DFT results

vdW-DF2 predicts that Cr2Pt9Cu (No. 123) has a net magnetization of 0.4 μB per atom.
PET-MAD-S 1.6 (machine-learned potential) predicts that NbW2Mo4 (No. 12) has an E_form of 0.0 eV/atom.
r²SCAN gives CrTi2HfN4 (No. 160) a mean atomic volume of 10 Å^3/atom.
Experiment gives Zr3Sn (Pm-3n) a volume of 22.31 Å³/atom (diffraction). PET-OMat-S (machine-learned potential) predicts that Zr3Sn (No. 194) has a mean atomic volume of 22 Å^3/atom.
r²SCAN gives TiW2TaC4 (No. 12) a calculated bandgap energy of 0.0 eV.
HSE gives PdRu8 (No. 139) an average DOS within approximately ±0.2 eV of the Fermi level of 0.838 states/eV per atom, a Voigt–Reuss–Hill shear modulus of 198.8 GPa, a Hill-averaged Young's modulus of 495.0 GPa, a c11 of 587.5 GPa, a c12 of 158.1 GPa and a c13 of 226.5 GPa.
HSE predicts that BaTa2S6 (No. 12) has an effective mass of electrons of 0.74 m0.
r²SCAN+D3(BJ) gives ScSbTe3 (No. 36) an effective mass of electrons of 0.30 m0.
TPSS predicts that InGeP (No. 160) (at the lattice parameters of NaGeP) has an average DOS within approximately ±0.2 eV of the Fermi level of 0.334 states/eV per atom and an average electron speed at the Fermi level of 8.106 10⁵ m/s.
HSE gives Zr4Pt4SiGe3 (Pm) an E_form of -1.2 eV/atom.
r²SCAN gives weberite-type La3TaO7 an E_form of -3.7 eV/atom.
GLLB-SC gives chalcopyrite copper aluminum diselenide (No. 122) ((100) plane strained biaxially by -1.5%) an effective mass of electrons of 0.16 m0.